tetragonal Nb₂Mn (No. 139)
functional: r2SCAN meta-GGA
volume: 15.6 Å³/atom

tetragonal CaNi₂SiP (No. 129)
functional: r2SCAN meta-GGA
volume: 14.3 Å³/atom

TlB15As8P8 (C2)
functional: r2SCANh
volume: 13.3 Å³/atom

tetragonal AgCuAl₂S₄ (No. 121)
functional: r2SCAN meta-GGA
volume: 19.7 Å³/atom

orthorhombic LaNi₂Al₅ (No. 71)
functional: r2SCAN meta-GGA
volume: 17.0 Å³/atom

orthorhombic ordered In₀.₅Al₀.₅N (No. 26)
functional: r2SCAN meta-GGA
volume: 12.8 Å³/atom

tetragonal PdSe (No. 84)
functional: r2SCAN+rVV10
volume: 19.8 Å³/atom
expt.: PdSe (P42/mbc): volume = 19.50 Å³/atom (153 K, diffraction)

rhombohedral Nb₂CuAl₃ (No. 166)
functional: r2SCAN meta-GGA
volume: 15.1 Å³/atom

monoclinic Pr₂NiRu (No. 11)
functional: r2SCAN meta-GGA
volume: 23.1 Å³/atom

cubic Co₂MnAl (No. 225)
functional: r2SCAN meta-GGA
volume: 11.3 Å³/atom

NbCoSi (Pnma)
functional: r2SCAN+rVV10
volume: 13.1 Å³/atom

orthorhombic ScPd₃Zn₂ (No. 65)
functional: r2SCAN meta-GGA
volume: 15.0 Å³/atom

rhombohedral Ag₃Sb₄Te₈ (No. 166)
functional: r2SCAN+rVV10
volume: 29.0 Å³/atom

trigonal Ca₂₄Ru₅ReO₃₆ (No. 147)
functional: r2SCAN meta-GGA
volume: 12.7 Å³/atom

tetragonal BaMg₈Zn₄ (No. 139)
functional: r2SCAN meta-GGA
volume: 21.3 Å³/atom

Y7RhNb8O32 (C2), no spin
functional: r2SCANh
volume: 12.1 Å³/atom

Zr2Zn2Al (I4/mmm)
functional: r2SCAN meta-GGA
volume: 17.7 Å³/atom

orthorhombic ScC (No. 62)
functional: r2SCAN meta-GGA
volume: 12.4 Å³/atom

monoclinic Ca₂VO₃ (No. 12)
functional: HSE06 hybrid DFT
volume: 12.3 Å³/atom

hexagonal Sr₄Pd₅Zn₃ (No. 187)
functional: revTPSS
volume: 23.3 Å³/atom

tetragonal Y₄ZrN₅ (No. 87)
functional: r2SCAN meta-GGA
volume: 14.0 Å³/atom

monoclinic Nb₅C₂ (No. 15)
functional: r2SCAN meta-GGA
volume: 14.8 Å³/atom

cubic TiCo (No. 221)
functional: DFT (PBEsol)
volume: 12.7 Å³/atom

wurtzite MgTe (P63mc)
functional: HSE06 hybrid DFT
volume: 33.8 Å³/atom
expt.: volume = 32.42 Å³/atom (diffraction)

GeSbTe3 (R-3)
functional: r2SCAN+rVV10
volume: 32.7 Å³/atom

Mg16W7MoO40 (Fmm2)
functional: r2SCANh
volume: 11.9 Å³/atom

BaCaAg3 (Cmcm)
functional: r2SCAN+rVV10
volume: 27.9 Å³/atom

orthorhombic La₃BeSi₃ (No. 44)
functional: r2SCAN meta-GGA
volume: 23.6 Å³/atom

orthorhombic CsAgZrTe₃ (No. 63)
functional: r2SCAN+rVV10
volume: 33.2 Å³/atom

tetragonal Sc₅Se₄ (No. 87)
functional: r2SCAN+rVV10
volume: 22.9 Å³/atom

orthorhombic Gd₄NiTe₂ (No. 62)
functional: r2SCAN meta-GGA
volume: 27.4 Å³/atom

triclinic Hg₁₅Cd₁₆NiO₁₆Se₁₆ (No. 1)
functional: r2SCAN meta-GGA
volume: 21.3 Å³/atom